Within r²SCAN, VTaC2 (space group P4/mmm) is found to have an incompressibility of 323 GPa. Within PBE0@PBE, the (10-10) surface of Ca2PbF6 (space group P-3m1) (10.4 Å film) is found to have an ionization energy of 8.34 eV. A (0001)-oriented surface of geikielite (magnesium titanate) (9.2 Å thick) was studied in HSEsol, where its theoretical minimum vertical band gap equals 5.381 eV. In the lab, bulk MgTiO3 (geikielite, R-3) shows a band gap of 3.7 eV. V substituting for Zr in Ba2ZrSnO6 (space group Fm-3m) (1 in 4) was studied in RPBE, where its theoretical widest band gap in the vicinity of the Fermi level equals 1.892 eV and its theoretical energy of the lowest unoccupied state relative to the highest occupied state equals 0.000 eV. When undoped BaZr0.5Sn0.5O3 (alloy, Pm-3m) is measured, the band gap is 4.2 eV (UV-vis diffuse reflectance at room temperature).